Computed values

According to DFT-r2SCAN, the Ga-Pt compound Ga₃Pt [Pm3̄n] has a volume of 15.6 Å³ per atom. According to PET-OMAD-S (machine-learned potential), ScInN2 [P-4m2] has a volume of 14.8 Å³ per atom. According to optB88-vdW, antifluorite Mg2Sn [Fm-3m] (+1.5% biaxial strain in the (001) plane) has a volume of 26.7 Å³ per atom. Experiment gives unstrained Mg2Sn (Fm-3m) a volume of 25.73 Å³/atom (diffraction). According to DFT (LDA), RuOsSi₂ (ruthenium osmium silicide) [P4/mmm] has a volume of 12.3 Å³ per atom. At the PBE+D3 level, BN [F4̄3m] (biaxial ε∥ = +1.5%, (001) plane) shows a volume of 6.0 Å³ per atom. Measurements on unstrained BN (F-43m) find a volume of 5.91 Å³/atom (diffraction). At the DFT-PBEsol level, NaTlO₂ (sodium thallium oxide) [R3̄m] (biaxial ε∥ = -2%, (0001) plane) shows a volume of 13.2 Å³ per atom. According to GFN1-xTB (tight binding), InAlPAs [P3m1] (biaxial ε∥ = +0.75%, (0001) plane) has a volume of 24.0 Å³ per atom. According to revPBE, hexagonal diamond Si [P63/mmc] (at 8 GPa) has a volume of 19.2 Å³ per atom. As measured, Si (Fd-3m) at ambient pressure has a volume of 20.02 Å³/atom (300 K, diffraction). At the DFT-PBE level, SiGe [Imm2] shows a volume of 23.3 Å³ per atom. At the DFT-PBEsol level, AlB2-type ScB₂ (under 1.5 GPa) shows a volume of 9.8 Å³ per atom. Experimentally, ScB2 (P6/mmm) at ambient pressure has a volume of 10.08 Å³/atom (diffraction). According to DFT-PBE, B2 ScCd has a volume of 22.1 Å³ per atom. At the DFT-PBEsol level, zincblende CdSe shows a volume of 28.2 Å³ per atom. In the lab, CdSe (P63mc) shows a volume of 28.05 Å³/atom (diffraction). According to MACE-MPA-0 (machine-learned potential), AlB2-type ZrB₂ [P6/mmm] has a volume of 10.4 Å³ per atom. As measured, ZrB2 (P6/mmm) has a volume of 10.18 Å³/atom (diffraction). At the PET-OMat-S (machine-learned potential) level, NbRuN (niobium ruthenium nitride) [P4/nmm] shows a volume of 12.3 Å³ per atom. According to DFT-PBEsol, SiC [P6̄m2] has a volume of 8.9 Å³ per atom. As measured, SiC (24-layer polytype, R3m) has a volume of 10.37 Å³/atom (diffraction). According to DFT-PBE, B2 MgLa [Pm-3m] has a volume of 31.1 Å³ per atom. In the lab, MgLa (Pm-3m) shows a volume of 31.29 Å³/atom (diffraction).